Simulation summary

- CoPSe (Pbca), (001) surface, 16.6 Å film: HSE06 calculated minimum vertical band gap 1.486 eV
- tungstenite (WS2) (P63/mmc), isolated sheet, 3-layer: r2SCAN+rVV10 calculated minimum vertical band gap 1.918 eV [lab value: bulk WS2 (P63/mmc): smallest direct gap 2.0 eV (300 K, A exciton transition energy, exciton binding not added)]
- La2Se3 (P21/m), (110) surface, 11.3 Å film: HSE06 calculated minimum vertical band gap 2.081 eV [lab value: bulk La2Se3 (I-43d): band gap 2.3 eV]
- rhombohedral CdAt2 (R-3m): HSE06+D3 calculated minimum vertical band gap 2.377 eV
- monoclinic Sr4SSe3 (P2/c), (010) slab, slab thickness = 8.7 Å: vdW-DF3-opt1 calculated minimum vertical band gap 1.848 eV
- orthorhombic AlBiO3 (Pcca), (001) slab, slab thickness = 19.6 Å: r2SCAN calculated minimum vertical band gap 2.370 eV
- orthorhombic AlGa2Sb3 (Cmc21), (100) slab, slab thickness = 19.4 Å: HSE06 calculated minimum vertical band gap 1.419 eV
- Sr4Sb2O (I4mm), (100) surface, 4.9 Å film: PBEsol calculated minimum vertical band gap 0.789 eV
- orthorhombic GaIn2P2Sb (Imm2), (010) slab, slab thickness = 6.3 Å: HSE06 calculated minimum vertical band gap 1.326 eV
- GeS (P63mc), sheet, 3 layers: HISS calculated minimum vertical band gap 1.387 eV [lab value: bulk GeS (Pnma): smallest direct gap 1.59 eV (single crystal, 295 K, photoreflectance)]
- Mg2BrI3 (Pm), sheet, 3 layers: HSE06+D3 calculated minimum vertical band gap 4.601 eV
- tetragonal NbK2RbO4 (I-42m): HISS calculated minimum vertical band gap 5.941 eV
- RhAsS (P213), (001) surface, 8.6 Å film: r2SCAN calculated minimum vertical band gap 0.427 eV
- tetragonal CdBaAsF (P4/nmm), (100) slab, slab thickness = 8.8 Å: HSE06 calculated minimum vertical band gap 1.622 eV
- monoclinic HgSbTeI (Cm): HISS calculated minimum vertical band gap 1.900 eV
- monoclinic CaRb2Br4 (C2/m), (100) slab, slab thickness = 12.2 Å: HISS calculated minimum vertical band gap 5.733 eV